ordered InAs0.5Sb0.5 (P4/nmm, #129); r2SCAN; near-Fermi-level density of states (DOS, window half-width ≈ 0.2 eV): 0.370 states/eV per atom
wolframite-type magnesium molybdate; HSE06+BSE; lowest direct exciton binding energy: 0.731 eV; energy of the first bright exciton: 3.309 eV; BSE refractive index at 589 nm: 2.367 [experimental value: MgMoO4 (C2/m): refractive index = 1.82 (powder, at 589 nm, least principal value, grain immersion in white light)]
Ba2LaTaO6 (C2/m, #12); mBEEF; calculated band gap: 4.12 eV
SrPd2GaP (I4mm, #107); r2SCAN-L; formation energy: -0.80 eV/atom
HfZn3 (P4/mmm); HSE06; near-Fermi-level density of states (DOS, window half-width ≈ 0.2 eV): 0.362 states/eV per atom; VRH shear modulus G: 47.20 GPa; modulus of elasticity (Hill average): 120.7 GPa; single-crystal elastic constant C11: 129.7 GPa; single-crystal elastic constant C12: 76.41 GPa; single-crystal elastic constant C13: 73.16 GPa
AlGeP (P3m1); LDA; electron band mass: 0.35 m₀
YSc2In2N5 (Cm, #8); PBEsol (remark: without LO-TO splitting); ω_max(Γ): 590 1/cm
TiSe2 (P63mc), +1.6% biaxial strain in the (0001) plane, other dimensions held; HSE06+D3(BJ); lowest optical-branch frequency at the BZ center (negative for an imaginary mode): 28.14 1/cm
ZnGa4P4S (R3m, #160); PET-MAD-S 1.6 (machine-learned potential); lowest optical-branch frequency at the BZ center (negative for an imaginary mode): 54.74 1/cm
HfZrV2Ge2 (I4mm, #107); r2SCAN+SOC; near-Fermi-level density of states (DOS, window half-width ≈ 0.2 eV): 0.484 states/eV per atom
Lu3HfPd4 (Cm, #8); MACE-MPA-0 (machine-learned potential); formation energy: -0.88 eV/atom
Cu2GeSTe2 (Cm, #8); r2SCAN+D3(BJ)-ATM; near-Fermi-level density of states (DOS, window half-width ≈ 0.4 eV): 0.282 states/eV per atom
AgCuIn2 (Amm2, #38); HSE06; calculated band gap: 0.00 eV
Pt3Ni2In (P4/mmm, #123); PBEsol; near-Fermi-level density of states (DOS, window half-width ≈ 0.2 eV): 1.067 states/eV per atom; spin polarization ratio near the Fermi energy: -43.38 %; VRH shear modulus G: 50.27 GPa; modulus of elasticity (Hill average): 140.1 GPa; single-crystal elastic constant C11: 261.9 GPa; single-crystal elastic constant C12: 187.2 GPa
ZrSn2S5Se (P3m1, #156); PET-OMat-S+D3(BJ) (machine-learned potential); atomic volume: 22.9 Å³ per atom
MgHf3As4 (Pm-3m); r2SCAN; ρ: 8.961 g/cm³; mean NN distance: 2.710 Å; unit-cell edge length a: 5.421 Å; mean As-site bond distance (CN = 6): 2.710 Å